| formula | symmetry | system | method | remark | ionization potential (IP) [eV] | expt. |
|---|---|---|---|---|---|---|
| PdSeS | P212121, no. 19 | (001) facet | r2SCAN+rVV10 | - | 5.0 | - |
| La2PbTe4 | C2/m, no. 12 | (100) facet | r2SCAN+rVV10 | - | 5.0 | - |
| Zn4MgS5 | I-4, no. 82 | (210) facet | r²SCAN | - | 6.4 | - |
| Ba2GeTe2Se2 | P21/m, no. 11 | (011) facet | r2SCAN+rVV10 | - | 4.7 | - |
| perovskite RhTmO3 | - | (121) facet | r2SCAN+rVV10 | 4f levels left out | 5.2 | - |
| spinel nickel orthogermanate | - | (100) facet | r2SCAN+U+rVV10 | - | 7.0 | - |
| pyrochlore lanthanum stannate | - | (110) facet | r²SCAN | - | 4.8 | - |
| zinc-blende ZnS | - | (110) facet | r2SCAN+rVV10 | - | 6.3 | ionisation energy = 7.5 eV ((110) face, photoemission) |